A neutral V(Gd) center (5-fold site) in monoclinic gadolinium sesquichloride in C2/m, #12 (30 atoms/cell) was studied in HSE06+SOC, where its calculated widest gap near the Fermi level equals 0.771 eV and its calculated gap between filled and empty levels equals 0.771 eV. Measurements on undoped Gd2Cl3 (C2/m) find a band gap of 0.85 eV (electrical measurements).
orthorhombic ordered Ge1.5Si15.5Ga in Fmm2, #42 (two widely spaced dopants) was studied in HSE06, where its calculated widest gap near the Fermi level equals 0.507 eV and its calculated gap between filled and empty levels equals 0.000 eV.
A P(Te) center (site 1 of 2) in monoclinic Al2Te2BrI in Cm, #8 (1/12 substitution) was studied in r2SCAN+D3(BJ), where its calculated widest gap near the Fermi level equals 2.256 eV and its calculated gap between filled and empty levels equals 0.000 eV.
Within HSE06, a Ca(Sr) center (site 2 of 2) in α-strontium metasilicate (1/6 substitution) is found to have a calculated widest gap near the Fermi level of 6.418 eV and a calculated gap between filled and empty levels of 6.418 eV.
Within rVV10, a Ga(Sb) center in tetradymite-type Sb2SeTe2 (1/14 substitution) is found to have a calculated widest gap near the Fermi level of 0.272 eV and a calculated gap between filled and empty levels of 0.272 eV. As measured, undoped Sb2SeTe2 (R-3m) has a band gap of 0.34 eV (296 K, optical transmission).
Within PBEsol, a neutral Cd(Pb) center (site 1 of 3) in tetragonal CdPb6Te7 in I4/mmm, #139 (28 atoms/cell) is found to have a calculated widest gap near the Fermi level of 0.288 eV and a calculated gap between filled and empty levels of 0.288 eV.
Within r2SCAN, a S(O) center (site 1 of 8) in monoclinic TiHfGe2O8 in Pm, #6 (6.25% S-doped) is found to have a calculated widest gap near the Fermi level of 1.631 eV and a calculated gap between filled and empty levels of 1.631 eV.
orthorhombic SnPb4Te5 in Immm, #71 was studied in PBEsol, where its calculated widest gap near the Fermi level equals 0.401 eV and its calculated gap between filled and empty levels equals 0.401 eV. In the lab, Pb0.8Sn0.2Te (alloy, Fm-3m) shows a band gap of 0.21 eV (300 K, p-type, near-surface region, from extrapolation of capacitance curve, electrolyte capacitance-voltage).
Within HSE06+D3(BJ), a Te(Se) center in trigonal Zr3S4Se2 in P-3m1, #164 (1/14 substitution) is found to have a calculated widest gap near the Fermi level of 1.064 eV and a calculated gap between filled and empty levels of 1.064 eV.
Within HSE06, a sheet of HfSnS4 is found to have a calculated widest gap near the Fermi level of 1.964 eV and a calculated gap between filled and empty levels of 1.964 eV.
A Sb(Si) center in wurtzite-derived zinc silicon nitride (1/8 substitution) was studied in HSE06, where its calculated widest gap near the Fermi level equals 2.481 eV, its calculated gap between filled and empty levels equals 0.865 eV, its net spin moment of the cell equals 1 μB and its largest spin moment on one atom equals 0.193 μB.
Within r2SCAN, a Si(C) center in beta-cadmium oxalate (8.33% Si-doped) is found to have a calculated widest gap near the Fermi level of 2.865 eV and a calculated gap between filled and empty levels of 2.865 eV.
A neutral V(Se) center (next to 1 Cd and 3 Mg) in monoclinic Cd5Mg2Se2Te5 in Cm, #8 (42 atoms/cell) was studied in AM05, where its calculated widest gap near the Fermi level equals 0.942 eV and its calculated gap between filled and empty levels equals 0.942 eV.
Within SCAN+rVV10, I substituting for S in Ag2Al2SSe3 in C2 (1 in 4) is found to have a calculated widest gap near the Fermi level of 1.702 eV and a calculated gap between filled and empty levels of 0.000 eV.
Within HSE06, a neutral Zn-on-Te antisite in Cu2ZnGeS3Te in Cm (32-atom cell) is found to have a calculated widest gap near the Fermi level of 0.644 eV and a calculated gap between filled and empty levels of 0.644 eV.
Within vdW-DF3-opt1, a S(O) center (site 6 of 8) in triclinic bismuth niobate (1/16 substitution) is found to have a calculated widest gap near the Fermi level of 2.306 eV and a calculated gap between filled and empty levels of 2.306 eV. Experiment gives undoped BiNbO4 (P-1) a band gap of 3.36 eV (powder, diffuse reflectance).
A Sc(Ge) center in phenacite-type germanium nitride (1/12 substitution) was studied in HISS, where its calculated widest gap near the Fermi level equals 2.934 eV, its calculated gap between filled and empty levels equals 0.000 eV, its net spin moment of the cell equals 1 μB and its largest spin moment on one atom equals 0.303 μB.
Within HSE06, a Ba(Rb) center in monoclinic Cu2RbCs3As2 in Pm, #6 (1/4 substitution) (remark: doubtful: the cells may be in different spin or electronic states, so their differences needn't come from the stated change) is found to have a calculated widest gap near the Fermi level of 1.242 eV.
A Cl(S) center (site 3 of 3) in monoclinic ordered CdS0.6Te0.4 in Cm, #8 (1/9 substitution) was studied in HSE06, where its calculated widest gap near the Fermi level equals 1.159 eV and its calculated gap between filled and empty levels equals 0.000 eV. Measurements on CdS0.6Te0.4 (alloy) find an optical gap of 1.54 eV (film, direct allowed transition, Tauc plot).
An Ag(Mg) center in ilmenite magnesium titanate (1/8 substitution) was studied in r2SCAN+D3(BJ), where its calculated widest gap near the Fermi level equals 2.534 eV and its calculated gap between filled and empty levels equals 0.000 eV. In the lab, undoped MgTiO3 (R-3) shows a band gap of 3.7 eV (298 K).
A Ti(P) center in monoclinic SnSrP2O8 in C2/m, #12 (1/6 substitution) was studied in HISS (remark: doubtful), where its calculated widest gap near the Fermi level equals 3.792 eV. Experiment gives undoped SnSrP2O8 (phase not stated) an optical gap of 3.76 eV (UV absorption edge, UV-Vis absorption).
A neutral Te vacancy in CsAuTe2Se in C2/c (40-atom cell) was studied in LDA, where its calculated widest gap near the Fermi level equals 0.717 eV and its calculated gap between filled and empty levels equals 0.717 eV.
An I(Te) center (site 2 of 3) in monoclinic ordered MoSe1.25Te0.75 in Pm, #6 (1/6 substitution) was studied in HSE06+D3(BJ), where its calculated widest gap near the Fermi level equals 0.963 eV and its calculated gap between filled and empty levels equals 0.000 eV.
Within rev-vdW-DF2, CdInGaO4 in Cm is found to have a calculated widest gap near the Fermi level of 0.396 eV and a calculated gap between filled and empty levels of 0.396 eV.
A Si(Ga) center in orthorhombic GaIn2P2Sb in Imm2, #44 (1/5 substitution) was studied in SG4, where its calculated widest gap near the Fermi level equals 0.283 eV and its calculated gap between filled and empty levels equals 0.000 eV.
Within HSE06, wolframite-type nickel molybdate is found to have a calculated widest gap near the Fermi level of 2.491 eV, a calculated gap between filled and empty levels of 2.491 eV and a largest spin moment on one atom of 1.692 μB. When it is measured, the band gap is 1.7 eV (polycrystal, 295 K, optical reflectance edge). When NiMoO4 (C2/m) is measured, the ordered moment is 1.62 μB (for Ni, 1.5 K, neutron powder diffraction).
Within HSE06, a Bi(Sn) center (site 2 of 2) in monoclinic Sn3Pb2MgTe6 in C2/m, #12 (16.7% Bi-doped) is found to have a calculated widest gap near the Fermi level of 0.660 eV and a calculated gap between filled and empty levels of 0.000 eV.
Within HSE06, a neutral V(H) center (6-fold site) in rhombohedral La2PoH4 in R-3m, #166 (49 atoms/cell) is found to have a calculated widest gap near the Fermi level of 1.027 eV, a calculated gap between filled and empty levels of 0.797 eV, a net spin moment of the cell of 1 μB and a largest spin moment on one atom of 0.051 μB.
A neutral Cd(Zn) center (site 2 of 2) in monoclinic Zn2CdMg3S6 in Cm, #8 (36 atoms/cell) was studied in MVS, where its calculated widest gap near the Fermi level equals 3.317 eV and its calculated gap between filled and empty levels equals 3.317 eV.
Within RS-DDH, a C(N) center in tetragonal NbSrNO2 in P4mm, #99 (1/8 substitution) is found to have a calculated widest gap near the Fermi level of 1.729 eV, a calculated gap between filled and empty levels of 1.729 eV, a net spin moment of the cell of 1 μB and a largest spin moment on one atom of 0.500 μB. Experiment gives undoped NbSrNO2 (alloy, I4/mcm) a band gap of 1.9 eV (optical absorption edge).
monoclinic HCuTlSeO5 in P21/m, #11 was studied in r2SCAN+rVV10 (remark: not the ground state; doubtful), where its calculated widest gap near the Fermi level equals 1.304 eV.
Within r2SCAN, a Ca(Mg) center in sodalite-type Mg4P6N12S (1/8 substitution) is found to have a calculated widest gap near the Fermi level of 5.338 eV and a calculated gap between filled and empty levels of 5.338 eV.